First-principles data

| Compound | Space group | Case | Theory | Remark | Result | measured |
|---|---|---|---|---|---|---|
| trigonal GeSi<sub>5</sub>C<sub>5</sub>Sn | P3m1 | +1.2% biaxial strain in the (0001) plane | DFT (LDA) | - | density of states within about 0.4 eV of the Fermi level 0.160 states/eV per atom | - |
| orthorhombic TiZrGe<sub>2</sub> | Pmma | - | DFT (PBEsol) | - | volume 17.1 Å³ per atom | - |
| rhombohedral K<sub>2</sub>Si<sub>3</sub>C | R32 | - | DFT (PBE) | - | density of states within about 0.4 eV of the Fermi level 0.528 states/eV per atom | - |
| orthorhombic VOS | Pmn2<sub>1</sub> | - | MACE-MPA-0 (machine-learned potential) | doubtful: it relaxed to a cell whose proportions differ from the given one's by over 8% | bulk modulus 72 GPa | - |
| α-iron | - | - | rSCAN | - | volume 11.7 Å³ per atom | volume 11.84 Å³/atom (diffraction) |
| pyroxene MnNaGe<sub>2</sub>O<sub>6</sub> | - | - | PBE+U | - | largest spin moment on one atom 3.890 μB | ordered moment 1.92 μB (for Mn, 3 K, neutron powder diffraction) |
| orthorhombic PtFeSr | Imma | -2.4% uniaxial strain along [100] | PET-OMat-S (machine-learned potential) | - | volume 19.4 Å³ per atom | - |
| wurtzite mercury telluride | P6<sub>3</sub>mc | on the lattice of CdTe | PET-OMAD-S (machine-learned potential) | - | elastic constant C44 9.18 GPa; Poisson's ratio (Hill average) 0.384; longitudinal speed of sound in a polycrystal 2.631 km/s; transverse speed of sound in a polycrystal 1.141 km/s; elastic Debye temperature 118.1 K | unstrained HgTe (F-43m): Poisson's ratio 0.344 (isotropic average of measured elastic constants), longitudinal speed of sound 2.76 km/s (298 K), Debye temperature 147.5 K (calorimetric, limit T to 0 K) |
| cubic nickel (Ni) | Fm-3m | - | SCAN | - | density of states within about 0.2 eV of the Fermi level 1.172 states/eV per atom; mean Fermi velocity 3.654 10⁵ m/s; spin polarisation near the Fermi level -76.32 %; largest spin moment on one atom 0.775 μB | ordered moment 0.6 μB (for Ni, reduced to saturation at 0 K) |
| Sr2RuTiO6 | I4/m | - | DFT (PBE) | - | formation energy -2.48 eV per atom | - |
| tetragonal BiOI | P4/nmm | - | r²SCAN+rVV10 | - | calculated band gap 1.93 eV | band gap 1.89 eV (matlockite (PbFCl type), single crystal, indirect) |
| MnFe2Co | Pmmm | -2.25% uniaxial strain along [100] | MACE-MPA-0 (machine-learned potential) | - | volume 11.6 Å³ per atom | - |
| HfSe2 | P21/c | -2% biaxial strain in the (100) plane | DFT (PBE) | without LO-TO splitting | highest zone-center phonon frequency 244 cm⁻¹ | - |
| cubic Cu<sub>3</sub>Sb<sub>2</sub> | Pn-3m | - | PET-OMat-S (machine-learned potential) | - | formation energy 0.24 eV per atom | - |
| CuPt-ordered Ga<sub>2</sub>PAs | R3m | +1% biaxial strain in the (0001) plane | GFN1-xTB (tight binding) | without LO-TO splitting | highest zone-center phonon frequency 302 cm⁻¹ | - |
| monoclinic Mo<sub>2</sub>WNb | P2/m | +1% biaxial strain in the (001) plane | DFT (PBE) | - | longest distance from Nb to its first shell of neighbours 2.799 Å; strain normal to the (001) plane -0.930 % | - |
| cubic IrMoSi | F-43m | on the lattice of MoCoSi | DFT (r2SCAN) | - | density of states within about 0.2 eV of the Fermi level 0.580 states/eV per atom; mean Fermi velocity 4.877 10⁵ m/s | - |
| rhombohedral Li<sub>3</sub>AgSe<sub>2</sub> | R-3m | - | DFT (PBE) | - | lowest optical phonon at the zone centre (negative if imaginary) -53.84 cm⁻¹ | - |
| hexagonal Ta<sub>2</sub>WN<sub>3</sub> | P-6m2 | - | DFT (PBE) | - | calculated band gap 0.00 eV | - |
| Cu3In2AlO6 | C2/m | - | SevenNet-0 (machine-learned potential) | - | shear modulus (Hill average) 36.53 GPa; Young's modulus (Hill average) 100.5 GPa; Poisson's ratio (Hill average) 0.376; longitudinal speed of sound in a polycrystal 5.629 km/s; transverse speed of sound in a polycrystal 2.506 km/s; elastic Debye temperature 358.7 K | - |
| trigonal Al<sub>4</sub>Ga<sub>2</sub>NP<sub>5</sub> | P3m1 | - | PET-OMAD-S (machine-learned potential) | without LO-TO splitting | highest zone-center phonon frequency 694 cm⁻¹ | - |
| cubic titanium nitride (TiN) | Fm-3m | on the lattice of ZrN | DFT (LDA) | - | density of states within about 0.2 eV of the Fermi level 0.570 states/eV per atom; mean Fermi velocity 5.560 10⁵ m/s | - |
| rutile SnO2 | P42/mnm | -1% biaxial strain in the (001) plane | SevenNet-l3i5 (machine-learned potential) | - | lowest optical phonon at the zone centre (negative if imaginary) 101.7 cm⁻¹ | - |
| tetragonal SnCsI<sub>2</sub>Br | P4/mmm | +0.8% biaxial strain in the (001) plane | revPBE | - | lowest optical phonon at the zone centre (negative if imaginary) -57.48 cm⁻¹ | - |
| Pd6GeSi2 | P-6 | -3% biaxial strain in the (0001) plane | DFT (PBE) | - | energy relative to the unstrained cell 13.13 meV/atom; mean in-plane stress, positive in tension -4.679 GPa | - |
| tetragonal NbRuSr<sub>2</sub>O<sub>6</sub> | P4/mmm | at 1.5 GPa | MACE-MPA-0 (machine-learned potential) | - | volume 13.1 Å³ per atom | - |
| hexagonal zirconium nitride (ZrN) | P6<sub>3</sub>/mmc | - | DFT (PBE) | - | density of states within about 0.2 eV of the Fermi level 0.371 states/eV per atom | - |
| tetragonal copper silver selenide (AgCuSe) | P4/nmm | +1.5% uniaxial strain along [110] | DFT (PBEsol) | doubtful | density of states within about 0.2 eV of the Fermi level 0.097 states/eV per atom | - |
| orthorhombic Al<sub>2</sub>PAs | Ima2 | - | PET-OMAD-S (machine-learned potential) | - | volume 21.6 Å³ per atom | - |
| Pt3PdGeSi3 | Pm | at 16 GPa | PW91 | - | volume 14.6 Å³ per atom | - |
| cubic Al<sub>4</sub>ZnMgO<sub>8</sub> | F-43m | +1.5% biaxial strain in the (001) plane | rigid-ion Morse (force field) | - | energy relative to the unstrained cell 2.701 meV/atom; mean in-plane stress, positive in tension 3.030 GPa | - |
| Sb<sub>2</sub>Se<sub>2</sub>Te | - | 2D slab, +1.5% biaxial strain in its plane | DFT (r2SCAN) | - | ionization potential 5.74 eV | - |